DFT results

According to r²SCAN+rVV10, Rb2CuInBr6 (Fm-3m) has a formation enthalpy of -1.3 eV/atom.
At the r2SCAN level, zircon-type ScAsO4 (I41/amd) shows a formation enthalpy of -2.5 eV/atom.
According to r2SCAN, SrCa2MnN3 (P21/m) has a formation enthalpy of -1.0 eV/atom.
According to r²SCAN+U, Sr2FeMoO6 (strontium ferromolybdate) (P21/c) has a formation enthalpy of -2.5 eV/atom.
At the r²SCAN+U level, Cs3Mo2Br9 (P-3m1) shows a formation enthalpy of -1.4 eV/atom.
According to r²SCAN+rVV10, S (R-3) has a formation enthalpy of 0.0 eV/atom. Experiment gives S (monoclinic β, P21/c) a formation enthalpy of 0.3 kJ/mol (relative to rhombic sulfur).
According to PBE, tetragonal CsAuCl3 has a formation enthalpy of -1.1 eV/atom.
At the r2SCAN level, NbBe (Pm-3m) (no spin) shows a formation enthalpy of 0.1 eV/atom.
According to r2SCAN, KCu3O2 (P-3m1) has a formation enthalpy of -0.8 eV/atom.
At the r2SCAN level, Cs2AlHF4 (P4/mmm) shows a formation enthalpy of -2.8 eV/atom.
According to r2SCAN, Er2Ni2In (P4/mbm) has a formation enthalpy of -0.6 eV/atom.
According to PBE, NaBaPO4 (P3m1) has a formation enthalpy of -2.6 eV/atom.
According to PBE, KBOS (Cmc21) has a formation enthalpy of -1.6 eV/atom.
According to r2SCAN, Gd2O3 (gadolinia) (Pnma) has a formation enthalpy of -3.6 eV/atom. Experimentally, Gd2O3 (Ia-3) has a formation enthalpy of -1839 kJ/mol.
According to r²SCAN+U+rVV10, LiNiO2 (lithium nickelate) (P-1) has a formation enthalpy of -1.5 eV/atom. In the lab, LiNiO2 (R-3m) shows a formation enthalpy of -593.2 kJ/mol (powder, 298 K, high-temperature oxide melt drop solution calorimetry).
According to r2SCAN, GdZrTaB6 (P63/mmc) has a formation enthalpy of -0.8 eV/atom.
At the r2SCAN level, ordered K0.5Na0.5MgF3 (Fm-3m) shows a formation enthalpy of -3.5 eV/atom.
At the r2SCAN level, PdCuSn (P63/mmc) shows a formation enthalpy of -0.2 eV/atom.
According to r2SCAN, Cu2ZnGeTe4 (I-42m) has a formation enthalpy of -0.2 eV/atom.
According to r²SCAN+D4, claudetite II (As2O3) (P21/c) has a formation enthalpy of -1.3 eV/atom. When it is measured, the formation enthalpy is -313 kcal/mol for As4O6, or -1.36 eV/atom (monoclinic, 298 K).
At the r²SCAN+rVV10 level, Ta8W3Re5Se2 (P4mm) shows a formation enthalpy of -0.4 eV/atom.
At the r²SCAN+U level, CrVO3 (P21/c) shows a formation enthalpy of -2.4 eV/atom.
According to r²SCAN+rVV10, CsYHgSe3 (Cmcm) has a formation enthalpy of -1.5 eV/atom.
According to HSEsol, CsTlSnBr6 (P42/mmc) has a formation enthalpy of -1.1 eV/atom.
According to r2SCAN, AgNbO3 (silver niobium oxide) (R3c) has a formation enthalpy of -2.1 eV/atom.
At the r2SCAN level, GdRh3B2 (P6/mmm) shows a formation enthalpy of -0.7 eV/atom.
At the HSEsol level, Rb2PdCl4 (P4/mmm) shows a formation enthalpy of -1.6 eV/atom.
At the r²SCAN+U+rVV10 level, K3Ni4Cr2F18 (C2) shows a formation enthalpy of -2.6 eV/atom.
According to r2SCAN, cubic perovskite PbMoO3 has a formation enthalpy of -1.7 eV/atom.
According to PBE, CsBaBr2Cl (Pnma) has a formation enthalpy of -2.2 eV/atom.
At the r2SCAN level, Ba2FeTiO6 (R-3m) shows a formation enthalpy of -2.8 eV/atom.
At the r2SCAN level, LuOBr (R-3m) shows a formation enthalpy of -3.1 eV/atom.